rocksalt USb
functional: HSE06 hybrid DFT
total magnetic moment per atom: 1.5 μ_B/atom

monoclinic Hf3ZrPd4Ge4 in Cm, -0.5% uniaxial strain along [100]
functional: r2SCAN meta-GGA
average volume per atom: 17 A^3/atom

SrAl2HfO6 in R32
functional: DFT-LDA
average volume per atom: 10 A^3/atom

TiMn4Mo in F-43m
functional: GGA-PBEsol
remark: without LO-TO splitting
maximum zone-center phonon frequency (no LO-TO splitting): 372 cm-1

trigonal Sr3Pb3N2Bi2 in P-3m1
functional: GGA-PBEsol
calculated E_gap: 0.0 eV

cubic Sr2NH in Fd-3m
functional: HSE06 hybrid DFT
calculated E_gap: 2.5 eV

L12 TaCo3 in Pm-3m, +1.5% uniaxial strain along [111]
functional: r2SCAN meta-GGA
a-axis length: 3.613 Å
ρ: 12.60 g/cm3
mean distance to the closest neighbouring atom: 2.539 Å
d_min(Ta–first shell): 2.539 Å
maximum first-shell bond length around tantalum: 2.570 Å
average strain perpendicular to the loading direction: -0.307 %
experiment: unstrained TaCo3 (α, Cu3Au type, Pm-3m): a = 3.647 Å (metastable phase, X-ray diffraction), density 12.25 g/cm³ (X-ray density, metastable phase, X-ray diffraction)

cubic ZrNbF6 in Fm-3m
functional: GGA-PBEsol
remark: doubtful: a missing or small moment may come from starting with too little spin, or none
ΔH_f: -3.0 eV/atom

Ga3Al2P4Sb in Imm2, +4.5% biaxial strain in the (001) plane
functional: GW (G₀W₀@r2SCAN)
calculated minimum direct band gap: 1.344 eV

trigonal BaSnCu2P2 in P-3m1
functional: r2SCAN meta-GGA
D(E) averaged from about 0.2 eV below to about 0.2 eV above E_F: 0.249 states/eV per atom

hexagonal Hf6NiAs2 in P-62m
functional: r2SCAN meta-GGA
remark: doubtful: it includes the strain energy of another functional's geometry
ΔH_f: -0.7 eV/atom

tetragonal PbHg4S5 in I4/mmm, at 0.5 GPa
functional: DFT-LDA
D(E) averaged from about 0.2 eV below to about 0.2 eV above E_F: 0.279 states/eV per atom

hexagonal Ti3Ni13 in P-6m2
functional: PBEsol+DMFT
highest long-lived on-site d-electron moment in the paramagnetic (PM) phase: 0.373 μB
highest instantaneous on-site magnetic moment of the d electrons: 1.615 μB
mass enhancement m*/m: 1.675

orthorhombic Mg5TeSe4 in Immm
functional: r2SCAN meta-GGA
reciprocal of the direction-averaged inverse hole effective mass: 0.453 mₑ
Voigt–Reuss–Hill shear modulus: 42.99 GPa
Young's modulus (Voigt–Reuss–Hill average): 104.9 GPa
ν_VRH: 0.220
isotropic aggregate V_P: 5.251 km s⁻¹

tetragonal Hf2Ti2IrCu in P4/mmm, -3.6% biaxial strain in the (001) plane, other dimensions held
functional: DFT-LDA
D(E) averaged from about 0.2 eV below to about 0.2 eV above E_F: 0.477 states/eV per atom
ΔE vs. the undeformed cell: 53.93 meV atom⁻¹
average in-plane stress (σ_xx + σ_yy)/2 (tensile > 0): -16.16 GPa

In2ScBN4 in R3m, on the lattice of In2AlBN4
functional: r2SCAN meta-GGA
calculated minimum direct band gap: 1.406 eV

Sr2NCl in R-3m, on the lattice of Ca2NCl
functional: PET-OMat-S (machine-learned potential)
lowest optical phonon frequency at Γ (imaginary shown as negative): 135.5 cm-1

rhombohedral In2Tl2Al3P7 in R3m
functional: SevenNet-0 (machine-learned potential)
remark: without LO-TO splitting
maximum zone-center phonon frequency (no LO-TO splitting): 413 cm-1

triclinic Ag3AuSb4Te4 in P-1, P-1 order with 50% unlike pairs
functional: optB88-vdW
remark: doubtful: it includes the strain energy of another functional's geometry
relative energy vs. Cm ordering: -2.018 meV atom⁻¹

hexagonal Ta2IrAl3 in P63/mmc, at 16 GPa
functional: optB88-vdW
D(E) averaged from about 0.4 eV below to about 0.4 eV above E_F: 0.493 states/eV per atom

hexagonal Mo3VS8 in P-6m2, -0.75% biaxial strain in the (0001) plane
functional: rev-vdW-DF2
D(E) averaged from about 0.4 eV below to about 0.4 eV above E_F: 0.186 states/eV per atom
DOS spin polarization near E_F: -10.72 %
largest local spin magnetic moment μ_spin: 0.601 μB
ΔE vs. the undeformed cell: 1.780 meV atom⁻¹
average in-plane stress (σ_xx + σ_yy)/2 (tensile > 0): -1.999 GPa

wurtz-stannite MgCu2SiS4
functional: r2SCAN meta-GGA
calculated minimum direct band gap: 2.246 eV
experiment: band gap 3.2 eV (powder, UV/Vis/NIR diffuse reflectance)

Rh5Co in P-3m1, +1% biaxial strain in the (0001) plane
functional: vdW-DF-cx
calculated E_gap: 0.0 eV

tetragonal Cu2HgTiS4 in I-42m, +0.75% uniaxial strain along [100]
functional: GGA-PBEsol
ΔE vs. the undeformed cell: 0.103 meV atom⁻¹
axial stress under uniaxial loading (tensile positive): 0.252 GPa

Ni2O3 in Ia-3
functional: SevenNet-0 (machine-learned potential)
lowest optical phonon frequency at Γ (imaginary shown as negative): 100.0 cm-1

rhombohedral TiSn2Te6 in R-3, R-3 order with 67% unlike pairs
functional: r2SCAN+D3(BJ)
a-axis length: 7.197 Å
lattice constant c: 18.31 Å
ρ: 6.373 g/cm3
mean distance to the closest neighbouring atom: 2.821 Å

tetragonal ZrRe2Pd9 in P4/mmm
functional: PET-OMat-S (machine-learned potential)
lowest optical phonon frequency at Γ (imaginary shown as negative): 70.19 cm-1

orthorhombic C3H7NO2Te in P212121
functional: r2SCAN+D3(BJ)-ATM
average volume per atom: 11 A^3/atom

cubic TiRhCoPb in F-43m
functional: GGA-PBEsol
remark: not the ground state
D(E) averaged from about 0.2 eV below to about 0.2 eV above E_F: 0.798 states/eV per atom
mean carrier speed at the Fermi energy: 1.717 10⁵ m/s
DOS spin polarization near E_F: -21.99 %
Voigt–Reuss–Hill shear modulus: 21.71 GPa
Young's modulus (Voigt–Reuss–Hill average): 62.50 GPa
elastic stiffness coefficient c11: 173.5 GPa

tetragonal Nb8Mn in I4/mmm
functional: GFN1-xTB (tight binding)
bulk modulus B_0: 96 GPa

monoclinic Co2Pt2Cu3 in C2/m, +1.5% biaxial strain in the (001) plane, other dimensions held
functional: GGA-PBEsol
mean distance to the closest neighbouring atom: 2.522 Å
d_min(Cu–first shell): 2.494 Å
maximum first-shell bond length around copper: 2.753 Å

tetragonal Pb2ZnSnTe4 in P4/mmm, at 1.5 GPa
functional: GGA-PBEsol
average volume per atom: 30 A^3/atom